compound; symmetry; case; theory; remark; computed min. direct gap [eV]; experimental value
LiOH; P4/nmm; sheet, 1 layer; HSE06@PBE; -; 5.598; -
alpha-germanium selenide; #62; -; PW91; -; 0.891; smallest direct gap 1.15 eV (single crystal, room-temperature absorption)
bismuth sulfide; #166; free-standing 2D crystal, 2-layer slab; DFT (LDA); -; 0.605; Bi2S3 (Pnma): smallest direct gap 1.7 eV (electrodeposited film)
La4N2Se3; #58; (100) slab, 7.2 Å thick film; HSEsol; -; 2.189; -
tetragonal tin monoxide; -; -; r²SCAN+rVV10; doubtful: the gap is so narrow that the bands may be crossed or inverted; 2.109; smallest direct gap 2.5 eV
stishovite (silica); -; (100) slab, 12.7 Å thick film; HSE06@PBE; -; 6.548; bulk SiO2 (P42/mnm): optical gap 8.75 eV (single crystal, 290 K, optical absorption threshold)
CdHgZn2S4; Cm; -; HSE06@PBE; -; 1.915; -
MgGeN2; R3m; -; HSE06@PBE; -; 1.501; MgGeN2 (Pna21): band gap 4.28 eV (film, optical transmittance)
MgZn2O3; Imm2; (010) surface, 14.5 Å film; HSE06@PBE; -; 3.370; MgZn2O3 (alloy, P63mc): band gap 3.99 eV (film, optical transmission)
GaIn2As3; #119; (100) slab, 6.3 Å thick film; DFT-HSE06; -; 1.450; -
wurtzite ZnO; P63mc; (10-10) surface, 11.2 Å film; DFT-PBE; -; 1.114; bulk ZnO (P63mc): band gap 3.4 eV
HgCdSe2; #156; (11-20) slab, 6.6 Å thick film; DFT-HSE06; -; 2.117; -
Ga2InP3; #156; (11-20) slab, 7.9 Å thick film; HSE06@PBE; -; 2.313; -
Al2Ga3P5; #160; -; r²SCAN+D3(BJ); -; 2.155; -
AlGaS3; #12; -; PBE+D3; -; 1.593; -
thallium metavanadate; #57; (010) slab, 16.4 Å thick film; r²SCANh; -; 3.690; -
Cs2PdI6; I4/mmm; (100) surface, 8.9 Å film; HSE06@PBE; -; 1.652; -
HgCdS2; -; (11-20)-oriented slab, ~8 Å slab cut parallel to {110} of the cubic parent structure, with Se occupying the outermost S sites; DFT (LDA); -; 0.939; -
SnGe3; #160; (11-20) slab, H-terminated 10.6 Å slab; RPBE; -; 0.478; -
Sn2SbBr; #187; (11-20) slab, 4.3 Å thick film; DFT-r2SCAN; -; 0.561; -
ZnHg2Te3; #44; (010) slab, 13.8 Å thick film; HSEsol; -; 1.127; -
SnSi2CGe2; #44; (100) slab, 3.8 Å thick film; WC; -; 1.097; -
Pb2TeS; #166; -; DFT-HSE06; -; 1.081; -
Hg5S3Se2; #160; (11-20) slab, 4.2 Å thick film; DFT-PBEsol; -; 1.257; -
Bi2PbSe4; #166; -; r²SCAN+rVV10; -; 0.576; band gap 0.32 eV
calcium hydride; #225; (110) slab, 5.7 Å thick film; DFT-HSE06; -; 2.501; -
ZnMgO2; #166; (11-20) slab, 6.0 Å thick film; DFT-r2SCAN; -; 1.386; ZnMgO2 (alloy, P63mc): band gap 4.5 eV (film)
SnPbSSe; #160; (11-20) slab, 4.2 Å thick film; HSE06@PBE; -; 2.016; -
potassium tetrafluoroaluminate; -; (100)-oriented slab, film thickness ~7 Å, plane indexed on the ordered lattice, H replacing the outermost F atoms; HSEsol; -; 7.339; -
α-ytterbium dihydride; -; (110) slab, 7.4 Å thick film; DFT-HSE06; 4f levels left out; 3.673; -
LaSbOSe2; #129; -; HSEsol; doubtful: the step to a band edge, which was taken from another method's bands, may not hold here; 0.228; band gap 1.0 eV (powder, diffuse reflectance)
AlGaNAs; #156; (11-20) slab, 3.6 Å thick film; DFT-PBEsol; -; 2.141; -